Simulation summary

At the r²SCAN level, orthorhombic Pd5Y3 (Cmcm) shows a ρ (I ∥ a) at 300 K of 22 uOhm cm, an electrical resistivity along the b axis at 300 K of 26 uOhm cm and a c-axis resistivity at 300 K of 18 uOhm cm.
According to PBEsol, orthorhombic CoMnSi has a ρ (I ∥ a) at 300 K of 71 uOhm cm, an electrical resistivity along the b axis at 300 K of 46 uOhm cm and a c-axis resistivity at 300 K of 55 uOhm cm.
At the r²SCAN level, tetragonal ZnPd5Se (P4/mmm) shows a ρ (I ∥ a) at 300 K of 35 uOhm cm and a c-axis resistivity at 300 K of 22 uOhm cm.
According to PBEsol with spin–orbit coupling, tetragonal BiLaS (P4/nmm) has a ρ (I ∥ a) at 300 K of 9.7 uOhm cm and a c-axis resistivity at 300 K of 99 uOhm cm.
According to PBEsol with spin–orbit coupling, Hf2NbC3 (P-3m1) has a ρ (I ∥ a) at 300 K of 24 uOhm cm and a c-axis resistivity at 300 K of 21 uOhm cm.
At the r²SCAN level, orthorhombic In4PdLa (Cmcm) shows a ρ (I ∥ a) at 300 K of 19 uOhm cm, an electrical resistivity along the b axis at 300 K of 36 uOhm cm and a c-axis resistivity at 300 K of 26 uOhm cm.
According to PBEsol with spin–orbit coupling, tetragonal AuHf2 (I4/mmm) has a ρ (I ∥ a) at 300 K of 31 uOhm cm and a c-axis resistivity at 300 K of 33 uOhm cm.
According to r²SCAN, rhombohedral Zr3C (R-3m) has a ρ (I ∥ a) at 300 K of 62 uOhm cm and a c-axis resistivity at 300 K of 52 uOhm cm.
At the r²SCAN level, hexagonal Sc5Ge3 (P63/mcm) shows a ρ (I ∥ a) at 300 K of 86 uOhm cm and a c-axis resistivity at 300 K of 89 uOhm cm.
According to r²SCAN, rhombohedral ordered La2AsSe0.75S0.25 (R-3m) has a ρ (I ∥ a) at 300 K of 21 uOhm cm and a c-axis resistivity at 300 K of 21 uOhm cm.
At the r²SCAN level, hexagonal Sc2AsTe (P63/mmc) shows a ρ (I ∥ a) at 300 K of 18 uOhm cm and a c-axis resistivity at 300 K of 170 uOhm cm.
At the PBEsol with spin–orbit coupling level, tetragonal Pt8Ti (I4/mmm) shows a ρ (I ∥ a) at 300 K of 18 uOhm cm and a c-axis resistivity at 300 K of 15 uOhm cm.
According to r²SCAN, Sc3MgRu2 (P4/mmm) has a ρ (I ∥ a) at 300 K of 13 uOhm cm and a c-axis resistivity at 300 K of 11 uOhm cm.
At the PBEsol with spin–orbit coupling level, orthorhombic WTa3 (Immm) shows a ρ (I ∥ a) at 300 K of 9.0 uOhm cm, an electrical resistivity along the b axis at 300 K of 12 uOhm cm and a c-axis resistivity at 300 K of 17 uOhm cm.
At the r²SCAN level, hexagonal Ir3VCa2 (P63/mmc) shows a ρ (I ∥ a) at 300 K of 41 uOhm cm and a c-axis resistivity at 300 K of 28 uOhm cm.
According to r²SCAN, YPd5Al2 (I4/mmm) has a ρ (I ∥ a) at 300 K of 8.0 uOhm cm and a c-axis resistivity at 300 K of 14 uOhm cm.
According to PBEsol with spin–orbit coupling, orthorhombic AlWB (Cmcm) has a ρ (I ∥ a) at 300 K of 14 uOhm cm, an electrical resistivity along the b axis at 300 K of 67 uOhm cm and a c-axis resistivity at 300 K of 25 uOhm cm.
According to r²SCAN, hexagonal ordered Hf0.5Ti0.5B2 (P6/mmm) has a ρ (I ∥ a) at 300 K of 5.3 uOhm cm and a c-axis resistivity at 300 K of 7.7 uOhm cm.
At the PBEsol level, hexagonal MnSb shows a ρ (I ∥ a) at 300 K of 24 uOhm cm and a c-axis resistivity at 300 K of 18 uOhm cm. Experimentally, MnSb (P63/mmc) has a resistivity of 93 μΩ cm (film, 16 nm, 295 K, Hall bar) and a resistivity of 100 μΩ cm (film, 75 nm, 295 K, Hall bar).
According to PBEsol with spin–orbit coupling, TaNbC2 (P4/mmm) has a ρ (I ∥ a) at 300 K of 17 uOhm cm and a c-axis resistivity at 300 K of 16 uOhm cm.
At the PBEsol level, Ta3MnRu4 (Pmmm) shows a ρ (I ∥ a) at 300 K of 37 uOhm cm, an electrical resistivity along the b axis at 300 K of 43 uOhm cm and a c-axis resistivity at 300 K of 200 uOhm cm.
According to r²SCAN, C14 Laves phase Mg2Dy (P63/mmc) has a ρ (I ∥ a) at 300 K of 46 uOhm cm and a c-axis resistivity at 300 K of 54 uOhm cm.
At the r²SCAN level, tetragonal Al5IrY (P4/mmm) shows a ρ (I ∥ a) at 300 K of 9.8 uOhm cm and a c-axis resistivity at 300 K of 25 uOhm cm.
At the PBEsol level, La3GdO (Pm-3m) shows a ρ (I ∥ a) at 300 K of 39 uOhm cm, an electrical resistivity along the b axis at 300 K of 52 uOhm cm and a c-axis resistivity at 300 K of 52 uOhm cm.
According to r²SCAN, orthorhombic RhMgY (Pnma) has a ρ (I ∥ a) at 300 K of 25 uOhm cm, an electrical resistivity along the b axis at 300 K of 21 uOhm cm and a c-axis resistivity at 300 K of 31 uOhm cm.
At the r²SCAN level, hexagonal Al3RhSc3Si2 (P-62m) shows a ρ (I ∥ a) at 300 K of 40 uOhm cm and a c-axis resistivity at 300 K of 43 uOhm cm.
According to r²SCAN, ScPdPt2 (P4/mmm) has a ρ (I ∥ a) at 300 K of 15 uOhm cm and a c-axis resistivity at 300 K of 18 uOhm cm.
At the PBEsol level, tetragonal FeTa2B2 (P4/mbm) shows a ρ (I ∥ a) at 300 K of 34 uOhm cm and a c-axis resistivity at 300 K of 35 uOhm cm.
At the r²SCAN level, tetragonal RhLi4H4 (I4/m) shows a ρ (I ∥ a) at 300 K of 22 uOhm cm and a c-axis resistivity at 300 K of 9.8 uOhm cm.
At the PBEsol with spin–orbit coupling level, MgZn2-type Re2Zr shows a ρ (I ∥ a) at 300 K of 94 uOhm cm and a c-axis resistivity at 300 K of 89 uOhm cm.
According to PBEsol with spin–orbit coupling, orthorhombic Sn2CuSr (Cmcm) has a ρ (I ∥ a) at 300 K of 24 uOhm cm, an electrical resistivity along the b axis at 300 K of 95 uOhm cm and a c-axis resistivity at 300 K of 19 uOhm cm.
At the PBEsol level, antiperovskite RhMn3N (Pm-3m) shows a ρ (I ∥ a) at 300 K of 34 uOhm cm and a c-axis resistivity at 300 K of 84 uOhm cm.